Calculations on SrMg2Bi2 (space group I4/mmm) (-1% (001) biaxial strain) with PBEsol yield a strain energy of 1.190 meV per atom and a mean biaxial stress (tension positive) of -0.618 GPa. With r2SCAN+D3(BJ), we obtain for RbKLi2Se2 (space group P4mm) an average volume per atom of 25 Å^3/atom. With r2SCAN, we obtain for IrCuGaAl (space group Cmme) an a-axis lattice constant of 5.034 angstrom, a lattice parameter b of 8.126 angstrom, a c of 5.237 angstrom, a density of 10.93 g/cm^3 and a mean nearest-neighbour distance of 2.526 angstrom. With MACE-MPA-0 (machine-learned potential), we obtain for Cu2ZnSiS2Se2 (space group C2) an average volume per atom of 20 Å^3/atom. Calculations on TaNb3Ni4Ga4 (space group P-43m) with SevenNet-l3i5 (machine-learned potential) yield a v_t (polycrystal) of 1.729 km s⁻¹ and a Debye temperature from elastic constants of 233.4 K. With MS1, we obtain for copper monoxide (space group P42/mmc) a DOS near E_F (about ±0.4 eV) of 0.564 states/eV per atom. Calculations on NiAs-type magnesium telluride (+1.5% (0001) biaxial strain) with r2SCAN+D3(BJ)-ATM yield a strain energy of 3.980 meV per atom and a mean biaxial stress (tension positive) of 1.604 GPa. With r2SCAN, we obtain for baria (space group P42/mnm) (remark: without LO-TO splitting) a highest-frequency Γ mode without LO–TO splitting of 383 cm⁻¹. In experiments on BaO (Fm-3m), the highest zone-centre phonon is 146 cm⁻¹ (infrared TO mode). Calculations on SrLa2Hg3 (space group P4/mmm) with LDA yield a formation energy from the elements of -0.6 eV atom⁻¹. Calculations on SrPtH4 (space group Immm) with PBEsol yield a theoretical electronic band gap of 1.3 eV. With PBEsol, we obtain for CuAl3N2S2 (space group P-4m2) (remark: doubtful) an orientationally averaged electronic relative permittivity ε_r,∞ of 6.700 and a long-wavelength index of refraction (isotropic average) of 2.588. With LDA, we obtain for ZrSn2S4Se2 (space group P3m1) (+1.5% uniaxial strain along [11-20]) a theoretical direct gap E_g,dir of 1.081 eV. With HISS, we obtain for Rb3Li2I5 (space group Immm) a theoretical electronic band gap of 4.9 eV. With PBEsol+D3, we obtain for InGaTe3 (space group Cmc21) (+4.5% uniaxial strain along [100]) (remark: doubtful: the gap is so narrow that the bands may be crossed or inverted) a theoretical electronic band gap of 0.1 eV. Calculations on Ca8SnGeP2 (space group I4/mmm) (pressure: 1 GPa) with PET-OMat-S (machine-learned potential) yield a frequency of the lowest Γ-point optical mode (negative values denote imaginary frequencies) of 74.38 cm⁻¹. With r2SCAN, we obtain for HgZn3S4 (space group Amm2) an average volume per atom of 21 Å^3/atom. Calculations on BaZn2Sn3 (space group P6/mmm) with r2SCAN (remark: doubtful) yield a DOS near E_F (about ±0.2 eV) of 0.335 states/eV per atom. Calculations on InGa4P5 (space group I-4m2) (on the lattice of InGa4As5) with PBEsol (remark: without LO-TO splitting) yield a highest-frequency Γ mode without LO–TO splitting of 330 cm⁻¹. Calculations on silver aluminium oxide (space group P63/mmc) ((11-20) in-plane biaxial strain of +1.5%, no out-of-plane cell relaxation) with r2SCAN yield a frequency of the lowest Γ-point optical mode (negative values denote imaginary frequencies) of 55.68 cm⁻¹, an orientationally averaged electronic relative permittivity ε_r,∞ of 5.335 and a long-wavelength index of refraction (isotropic average) of 2.310. With HSE06, we obtain for CaSn2Se3 (space group P-3m1) a theoretical direct gap E_g,dir of 0.721 eV. Calculations on Nb3TiC2Sn2 (space group P3m1) with PBEsol yield a frequency of the lowest Γ-point optical mode (negative values denote imaginary frequencies) of 74.40 cm⁻¹, a ρ_ph(300 K) in the ab plane of 16.04 micro-ohm cm, a phonon-limited resistivity along the c axis at 300 K of 72.68 micro-ohm cm, a λ of 0.596 and an average distance an electron travels between collisions at 300 K of 6.570 nm. With PBEsol, we obtain for PdInSn (space group F-43m) an average volume per atom of 22 Å^3/atom. Calculations on lead hafnium oxide (space group R3m) (-2.25% (0001) biaxial strain) with r2SCAN yield a theoretical electronic band gap of 3.5 eV. In the lab, unstrained PbHfO3 (perovskite, Pbam) shows a band gap of 3.4 eV (optical measurement). With vdW-DF3-opt2, we obtain for ScNbO4 (space group Cmc21) (+1.6% biaxial strain in the (001) plane) a theoretical electronic band gap of 3.0 eV. When unstrained ScNbO4 (monoclinic wolframite-type, P2/c) is measured, the band gap is 4.8 eV (powder, UV-vis diffuse reflectance).